Task: estimate the DFT (r2SCAN) result for tetragonal AgCuCdSiSe₄ [I4̄] (in the unit cell of AgCuCdGeSe₄).
Answer: computed band gap 0.6 eV

Task: estimate the HISS result for orthorhombic ScCo₂BSi [Fmm2].
Answer: computed band gap 0.0 eV

Q: What does DFT (LDA) give for tetragonal CaIrGa₃ [I4mm]?
A: The computed band gap is 0.0 eV.

Task: estimate the PBEsol+DMFT result for VNb [Imma].
Answer: computed band gap 0.0 eV

Task: estimate the hybrid DFT (HSE06) result for orthorhombic ordered Mg₀.₈₇₅Cd₀.₁₂₅O [Pmmm] (in the unit cell of Mg₇ZnO₈).
Answer: computed band gap 5.0 eV

Q: What does DFT (r2SCAN) give for Hg5SSe2Te2 [R3m]?
A: The computed band gap is 0.0 eV.

Q: What does OFR2 give for orthorhombic Ag₄Zn₂Al [Cmmm]?
A: The computed band gap is 0.0 eV.

Task: estimate the hybrid DFT (HSE06) result for orthorhombic ordered CaS₀.₂₅Se₀.₇₅ [Cmmm] (under biaxial strain of -3.6% in the (001) plane).
Answer: computed band gap 2.8 eV

Q: What does CAM-B3LYP give for rhombohedral NaIrS₂ [R3̄m]?
A: The computed band gap is 5.0 eV.

Q: What does PBEsol0 give for NaCl-type CaTe (under biaxial strain of -2.4% in the (001) plane)?
A: The computed band gap is 2.7 eV.
As measured, unstrained CaTe (Fm-3m) has an optical gap of 4.1 eV.

Task: estimate the optB88-vdW result for hexagonal TiCoGe [P6̄2m].
Answer: computed band gap 0.0 eV

Q: What does hybrid DFT (HSE06) give for rhombohedral RbWF₆ [R3̄] (remark: doubtful: the cells may be in different spin or electronic states, so their differences needn't come from the stated change)?
A: The computed band gap is 0.0 eV.

Task: estimate the DFT (LDA) result for tetragonal Ni₅SiAs [P4/mmm] ([001] axis strained uniaxially by -1%).
Answer: computed band gap 0.0 eV

Task: estimate the DFT (PBEsol) result for Zr3Sb [Pm-3m] (on the lattice of Ti3Sb).
Answer: computed band gap 0.0 eV

Q: What does HISS give for trigonal Sc₂H₂IBr₃ [P3m1]?
A: The computed band gap is 3.4 eV.

Q: What does DFT (LDA) give for Ti2ZnAl [I4/mmm]?
A: The computed band gap is 0.0 eV.